1. Zr2GeO6 (C2/c), (001) surface: DFT-r2SCAN E_surf 1.12 J m-2
2. ZnIn14TcO24 (P-1): DFT-r2SCAN (remark: the magnetic order is undecided) magnetic moment 0.07 μB/atom
3. francium oxide (Fd-3m, #227): r2SCAN+rVV10 rigidity modulus 8 GPa, Young modulus 21 GPa
4. Cs3Mo5RuSb3Se3 (Amm2, #38): DFT-HSE06 theoretical direct gap Eg^dir 0.80 eV
5. rock-salt scandium nitride: DFT-r2SCAN mean specific surface energy of the Wulff polyhedron 1.36 J m-2, Wulff area ratio A_{hkl}/A_total for the dominant form 100 %, Wulff shape flatness 1, crystal elongation from the Wulff construction 1, Wadell sphericity of the Wulff polyhedron 0.81, energy of formation for a particle 5 nanometres in size -2.036 eV per atom
6. strontium hexafluorotitanate (Fm-3m, #225): DFT-HSE06 theoretical energy gap 7.16 eV
7. RuPt2 (P-3m1, #164): DFT-PBEsol magnetic moment 0.00 μB/atom
8. niobium oxytriiodide(201) slab (C2, #5): r2SCAN+rVV10 E_surf 0.18 J m-2
9. manganese arsenide (Fm-3m, #225): DFT-r2SCAN volume per atom 17.9 A^3/atom; vs experiment: MnAs (Pnma): volume = 16.73 Å³/atom (diffraction)
10. SrCaTe2 (R-3m, #166): DFT-HSE06 theoretical direct gap Eg^dir 3.35 eV
11. MgAl6SiAs8(120) slab (Pmn2_1, #31): DFT-r2SCAN E_surf 0.72 J m-2
12. Sc2Al2C3 (R-3m, #166): DFT-HSE06 E_f -0.55 eV per atom